WC run on SnGeS2Se2, 2D sheet, uniaxial ε = -1% along the shortest lattice translation finished: VBM depth below vacuum = 5.69 eV
PET-OMat-S (machine-learned potential) run on anatase-type SnO2, under biaxial strain of +1.2% in the (001) plane finished: atomic volume = 14.4 Å³/atom [measured: unstrained SnO2 (P42/mnm): volume = 11.92 Å³/atom (diffraction)]
GGA-PBEsol run on Hf2ZrNiSi4 in Pm, no. 6 finished: enthalpy of formation = -0.66 eV atom⁻¹
mBJ run on Al2O3 in R-3, no. 148, under biaxial strain of -3% in the (0001) plane (remark: doubtful) finished: directional harmonic mean hole mass ⟨1/mh*⟩⁻¹ = 1.764 m_e
GGA-PBEsol run on Cu2S in P43212, -0.5% uniaxial strain along [110] (remark: without LO-TO splitting) finished: highest optical phonon frequency at Γ = 342 cm^-1
r2SCAN+rVV10 run on WS2, 2D sheet finished: mean 2D Young's modulus = 151.6 N/m
GGA-PBEsol run on Sc2Ti2O7 in C2/m, no. 12 finished: unit cell dimension a = 6.340 Å, unit-cell edge length b = 8.863 Å, c = 5.166 Å, crystallographic density Dx = 3.460 g/cm3, mean nearest-neighbor separation = 1.872 Å, conventional-cell β = 100.2 degrees
MACE-MPA-0 (machine-learned potential) run on Mg3ZnO4 in R3m, no. 160 finished: atomic volume = 9.9 Å³/atom
GGA-PBE run on CdHgZn2S4 in P3m1, no. 156, under 2 GPa finished: lowest zone-center optical phonon frequency (negative if imaginary) = 23.76 cm^-1
GGA-PBE run on SnTe, sheet, -1.5% uniaxial strain in its plane, at right angles to a shortest lattice vector (remark: doubtful: the k-points may have missed a band edge, or a crossing of bands) finished: electron affinity (EA) = 3.48 eV
DFT-LDA run on GaS, sheet, +1.5% biaxial strain in its plane finished: VBM depth below vacuum = 6.36 eV
GGA-PBE run on Mn2SSe in P21/m, no. 11, using the Fe2SSe cell parameters finished: mean nearest-neighbor separation = 2.377 Å, first-shell ⟨d⟩ at the Mn site = 2.629 Å
DFT-LDA run on RuPBr in P-6m2, no. 187, under 1.5 GPa finished: net magnetic moment μ = 0.30 μ_B/atom
PET-OMat-S (machine-learned potential) run on Mg3CdZn2S6 in P3m1, no. 156 finished: atomic volume = 22.6 Å³/atom
PET-OMat-S (machine-learned potential) run on Pd4GeSi3 in Pm, no. 6, (001)-plane biaxial strain: +3.6%, cell clamped out of plane finished: E_strain = 34.58 meV per atom, mean biaxial stress (tension positive) = 9.168 GPa
GGA-PBEsol run on Sr2AlTaO6 in P4/mmm, no. 123, +1% uniaxial deformation along [100] finished: E_strain = 1.126 meV per atom, uniaxial stress (+ tensile, − compressive) = 3.225 GPa
rSCAN run on InGaSSe in P-6m2 (remark: doubtful: it includes the strain energy of another functional's geometry) finished: enthalpy of formation = -0.67 eV atom⁻¹
MACE-MPA-0 (machine-learned potential) run on BaCdC2O6 in R-3m, no. 166 (remark: without LO-TO splitting) finished: highest optical phonon frequency at Γ = 1369 cm^-1
LAK run on Hf2ZrTi2N5 in Imm2, no. 44, under biaxial strain of +1.6% in the (100) plane finished: density of states within about 0.2 eV of the Fermi energy = 0.397 states/eV per atom
GGA-PBEsol run on SnSi3 in Cm finished: crystallographic density Dx = 3.639 g/cm3, mean nearest-neighbor separation = 2.420 Å, unit cell dimension a = 21.11 Å, unit-cell edge length b = 3.962 Å, c = 7.044 Å, conventional-cell β = 109.4 degrees
r2SCAN meta-GGA run on LuGa2AlO6 in R3, no. 146 (remark: doubtful: it includes the strain energy of another functional's geometry) finished: enthalpy of formation = -2.75 eV atom⁻¹
GGA-PBE run on NbTa2Si6 in C222 finished: crystallographic density Dx = 7.840 g/cm3, mean nearest-neighbor separation = 2.583 Å, unit cell dimension a = 4.806 Å, unit-cell edge length b = 8.327 Å, c = 6.598 Å, mean bond length between the Ta site and its 10 nearest neighbours = 2.714 Å
GW (G0W0@PBE) run on rock-salt SrO in Fm-3m, at 6 GPa finished: computed Eg = 4.91 eV [measured: SrO (Fm-3m) at ambient pressure: band gap = 5.7 eV]
r2SCAN+rVV10 run on Ti2Ru4PtAl3 in R3m, no. 160, +3% uniaxial deformation along [0001] finished: density of states within about 0.2 eV of the Fermi energy = 0.333 states/eV per atom, E_strain = 10.68 meV per atom, uniaxial stress (+ tensile, − compressive) = 8.162 GPa
GGA-PBEsol run on TiTa3Nb2C3 in Cm, no. 8, under biaxial strain of +2% in the (001) plane finished: density of states within about 0.2 eV of the Fermi energy = 0.468 states/eV per atom, E_strain = 14.49 meV per atom, mean biaxial stress (tension positive) = 8.336 GPa
GGA-PBE run on Nb6PtPd in P4/mmm, +0.5% biaxial strain in the (110) plane finished: atomic volume = 17.4 Å³/atom
r2SCAN meta-GGA run on Bi2S3, sheet (remark: doubtful: two programs disagree under PBEsol) finished: directional harmonic mean hole mass ⟨1/mh*⟩⁻¹ = 1.344 m_e
LDA (VWN) run on Ti2HfCN2 in Imm2, no. 44 finished: density of states within about 0.2 eV of the Fermi energy = 0.363 states/eV per atom
GGA-PBEsol run on SnWO5 in Pm, no. 6, sheared by +4.5% between the [001] and [010] axes finished: stress in shear = 2.089 GPa
WC run on Ta2NbN3 in P-6, no. 174 (remark: doubtful) finished: density of states within about 0.2 eV of the Fermi energy = 0.110 states/eV per atom
DFT-LDA run on NiAs-type SnCu, -0.5% uniaxial deformation along [0001] (remark: without LO-TO splitting) finished: highest optical phonon frequency at Γ = 259 cm^-1
PBE+D3(BJ) run on AlB3P4 in Imm2, no. 44 (remark: doubtful) finished: density of states within about 0.2 eV of the Fermi energy = 0.049 states/eV per atom